Calculated properties

Calculations on a neutral Hf vacancy (14-fold site) in Hf6Zr2Mn (P-62m) (27-atom cell) with r2SCAN+SOC yield a density of electronic states g(E) within roughly 0.4 eV on either side of the Fermi level of 1.121 states/eV per atom.
With DFT (r2SCAN), we obtain for a neutral Mg vacancy (6-fold site) in Mg5AuZn2 (Fmmm) (32-atom cell) a density of electronic states g(E) within roughly 0.4 eV on either side of the Fermi level of 0.303 states/eV per atom.
With DFT (PBEsol), we obtain for Ag₄AlAuCu₃ (No. 8) a density of electronic states g(E) within roughly 0.4 eV on either side of the Fermi level of 0.301 states/eV per atom and an excess enthalpy over a mechanical mixture of Cm Ag₄Au₄Al and Cm Cu₄Ag₄Al of -5.444 meV per atom.
Calculations on Br₅Rb₂STa (No. 107) with DFT (PBEsol) (remark: doubtful) yield a directional harmonic mean hole mass ⟨1/mh*⟩⁻¹ of 1.203 mₑ.
Calculations on the (001) facet of Mg₂SiO₄ (dimagnesium silicate) (No. 70) (13.5 Å film) with DFT (PBEsol) yield an ionization potential of 6.86 eV.
Calculations on a neutral Se-on-Te antisite (site 4 of 4) in MgSe₂Te₄Zn₅ (No. 156) (36-atom cell) with r2SCAN0 yield a theoretical largest spacing between adjacent energy levels near the Fermi level of 2.677 eV and a theoretical E_LUMO − E_HOMO of 2.677 eV.
Calculations on Sb₂SeTe₂ (No. 2) with HSE06+D3(BJ) yield a theoretical largest spacing between adjacent energy levels near the Fermi level of 0.505 eV and a theoretical E_LUMO − E_HOMO of 0.505 eV. Measurements on Sb2SeTe2 (alloy, R-3m) find a band gap of 0.42 eV (98 K, FTIR).
With r2SCAN+SOC, we obtain for Ag₂Pt₃ (No. 1) a density of electronic states g(E) within roughly 0.4 eV on either side of the Fermi level of 0.774 states/eV per atom.
Calculations on Ni substituting for Cr in Al₂CrCu (No. 123) (1 in 8) with DFT (PBEsol) yield a substitutional energy of -0.81 eV.
With hybrid DFT (HSE06), we obtain for Se substituting for P in BrI₂PZn₃ (No. 6) (1 in 4) (remark: doubtful: it includes the strain energy of another functional's geometry) a substitutional energy of 0.79 eV.
With SevenNet-0 (machine-learned potential), we obtain for a neutral N self-interstitial in C₂N₃Ta₅ (No. 187) (40-atom cell, from the pure elements) an E_form of 0.45 eV.
Calculations on Mo substituting for Nb in a sheet of Nb₂PdTe₆ (1 in 6) with hybrid DFT (HSE06) yield a density of electronic states g(E) within roughly 0.4 eV on either side of the Fermi level of 0.197 states/eV per atom.
Calculations on the (110) surface of Mg2Rh3In (P4/mmm) (6.6 Å film) with hybrid DFT (HSE06) yield a theoretical band gap Eg of 0.00 eV.
With r2SCAN-L, we obtain for a neutral Ba self-interstitial in BaGaPd₂ (No. 59) (32-atom cell, from the pure elements) (remark: doubtful: it includes the strain energy of another functional's geometry) an E_form of 2.07 eV.
Calculations on Pb substituting for Sn in RaB2SnO6 (R-3) (1 in 7) with hybrid DFT (HSE06) yield a theoretical largest spacing between adjacent energy levels near the Fermi level of 4.553 eV and a theoretical E_LUMO − E_HOMO of 4.553 eV.
Calculations on a neutral missing Sn atom (site 5 of 6) in Ge₃SiSn₃ (No. 8) (42-atom cell) with DFT (r2SCAN) yield a density of electronic states g(E) within roughly 0.4 eV on either side of the Fermi level of 0.179 states/eV per atom.
With HISS+SOC, we obtain for the (11-20) surface of HgZn4STe4 (R3m) (4.3 Å film) (remark: doubtful: it includes the strain energy of another functional's geometry) an E_surf of 0.16 J/m².
Calculations on the (100) surface of La2Sc2Sb2P (I4/mmm) (4.8 Å film) with r2SCAN+SOC yield an electron work function of 2.91 eV.
Calculations on CoCr₂Te₄ (110) (No. 12) (11.2 Å film) with DFT (r2SCAN) yield a magnetization M of 1.06 μB/atom.
With DFT (r2SCAN), we obtain for CFe₇InN (No. 216) a density of electronic states g(E) within roughly 0.4 eV on either side of the Fermi level of 0.636 states/eV per atom, a spin polarization ratio near the Fermi energy of -67.94 %, a Hill shear modulus of 76.23 GPa, a Young's modulus (Voigt–Reuss–Hill average) of 200.8 GPa, a highest spin magnetic moment among all atomic sites of 3.197 μ_B and an excess enthalpy over a mechanical mixture of Fm3̄m Fe₇InN₂ and Fm3̄m Fe₇InC₂ of -8.392 meV per atom.
With vdW-DF2, we obtain for Hf₂N₄Sc₃ (001) (No. 12) (20.2 Å film) an electron work function of 4.03 eV.
With r2SCAN+D3(BJ)-ATM, we obtain for Hg₂STe₂Zn (100) (No. 119) (8.7 Å film) a conduction band minimum below the vacuum level of 4.35 eV.
Calculations on Si substituting for N in BInN₂ (No. 122) (1 in 16) with DFT (r2SCAN) yield a theoretical largest spacing between adjacent energy levels near the Fermi level of 0.376 eV and a theoretical E_LUMO − E_HOMO of 0.000 eV.
Calculations on P substituting for Ga in chalcopyrite copper thiogallate (No. 122) (1 in 8) with hybrid DFT (HSE06) yield a theoretical largest spacing between adjacent energy levels near the Fermi level of 1.786 eV and a theoretical E_LUMO − E_HOMO of 1.786 eV. As measured, undoped CuGaS2 (chalcopyrite, I-42d) has a band gap of 2.5 eV (298 K, direct).
Calculations on IrPt₂Sn₄ (112̄0) (No. 166) (10.6 Å film) with DFT (r2SCAN) yield an electron work function of 4.67 eV.
With hybrid DFT (HSE06), we obtain for Mn substituting for Cu in khatyrkite (Al₂Cu) (25% Mn) a density of electronic states g(E) within roughly 0.4 eV on either side of the Fermi level of 0.318 states/eV per atom, a spin polarization ratio near the Fermi energy of -12.15 %, a total magnetization of the cell of 3.867 μ_B and a highest spin magnetic moment among all atomic sites of 3.774 μ_B.
Calculations on Ga₂HgSe₂ (No. 12) with PET-MAD-S 1.6 (machine-learned potential) yield a volume of 27.3 Å3/atom.
Calculations on a neutral Ga-on-Al antisite (site 3 of 4) in Al₇GaN₈ (No. 42) (64-atom cell) with hybrid DFT (HSE06) yield a mean outward relaxation of the nearest neighbours around the defect of 0.043 angstrom and a largest atomic shift in the host crystal of 0.056 angstrom.
With DFT (r2SCAN), we obtain for Ba₂Bi₂In₃ (No. 12) (remark: doubtful: it includes the strain energy of another functional's geometry) a heat of formation of -0.60 eV per atom.
Calculations on a two-dimensional structure of AuInTe₂ (No. 49) (2 layers) with r2SCAN+D3(BJ) yield an ionization potential of 5.56 eV.
Calculations on As₂Co₂CuO₈ (001) (No. 2) (18.7 Å film) with DFT (PBEsol) yield an E_surf of 0.32 J/m².
With hybrid DFT (HSE06), we obtain for SnZr₈ (No. 139) (remark: doubtful: it includes the strain energy of another functional's geometry) a heat of formation of -0.15 eV per atom.